DFT results

compound & space group & system & functional & remark & ionization potential [eV] & lab value \\
\hline
tetragonal AgCu₂Cl₃(100) slab & I4̄m2 & d_slab = 7.5 Å & HSE06 & - & 6.4 & - \\
NaCl-type sodium bromide(110) slab & - & d_slab = 6.4 Å & PBE & - & 5.8 & - \\
trigonal Al₂AsP(112̄0) slab & P3m1 & d_slab = 5.9 Å & HSE06@PBE & - & 6.0 & - \\
tetragonal disodium tetrasulfide(110) slab & I4̄2d & d_slab = 6.9 Å & PBE+D3 & - & 5.3 & - \\
wurtzite mercury(II) sulfide(101̄0) slab & P6₃mc & d_slab = 14.4 Å & r²SCAN+D4 & - & 5.7 & HgS (phase not stated): ionisation energy 5.9 eV (photoelectric threshold) \\
HfSSe & P3m1 & sheet, 2 layers & PBE+D3(BJ) & - & 5.7 & - \\
common salt & - & (001)-oriented film, t ≈ 14 Å, outermost Na atoms replaced with Ag & LDA & - & 6.0 & - \\
hexagonal In₂SeS & P6₃mc & free-standing 2D crystal, number of layers: 1 & PW91 & doubtful & 6.2 & - \\
tetragonal zirconium(IV) oxide(100) slab & - & d_slab = 5.4 Å & PBE & - & 4.7 & - \\
ZnTe & F-43m & (110) surface, 8.7 Å film & PBEsol & - & 5.3 & ionisation energy 5.76 eV ((110) face) \\
cubic cesium silicofluoride(110) slab & Fm3̄m & d_slab = 6.3 Å & HSE06@PBE & - & 9.5 & - \\
monoclinic Mo₂S₃Se & Pm & free-standing 2D crystal, number of layers: 1 & r²SCAN+D3(BJ) & doubtful & 5.8 & - \\
antifluorite dilithium selenide(111) slab & - & d_slab = 6.9 Å & PBE+D3 & - & 4.6 & - \\
rhombohedral germanium(II) selenide(112̄0) slab & - & d_slab = 15.7 Å & PBEsol & - & 4.8 & GeSe (orthorhombic (GeS-type, Pnma)): ionisation energy 5.47 eV (photoemission) \\
ScAlN2 & - & (110) film, about 8 Å thick ({100} on the underlying cubic axes) & HSEsol & - & 4.2 & - \\
In2AsSb & Pmn21 & (100) surface, 9.1 Å film & PBE & - & 4.7 & - \\
monoclinic WMoSSe₃ & Cm & free-standing 2D crystal, N = 2 layers & PBE+D3(BJ) & - & 5.3 & - \\
trigonal GaAlNAs(112̄0) slab & P3m1 & d_slab = 3.6 Å & optB88-vdW & - & 5.6 & - \\
orthorhombic RuAsN(100) slab & Pmn2₁ & d_slab = 5.7 Å & PBEsol & - & 4.8 & - \\
zinc-blende ZnS(110) slab & - & d_slab = 15.1 Å & PBE & - & 6.0 & ionisation energy 7.5 eV ((110) face, photoemission) \\
trigonal Al₆SbAs₅(101̄0) slab & P31m & d_slab = 6.1 Å & HSE06@PBE & - & 5.6 & - \\
monoclinic Nb₂AsP(010) slab & Pc & d_slab = 9.6 Å & r²SCAN+D3(BJ)-ATM & - & 4.0 & - \\
tetragonal KLaHf₂O₆(100) slab & I4̄2m & d_slab = 5.7 Å & r²SCAN+D3(BJ) & - & 5.5 & - \\
rutile TiO2 & P42/mnm & (110) surface, 9.7 Å film & HSE03 & - & 8.4 & ionisation energy 8.2 eV ((110) face) \\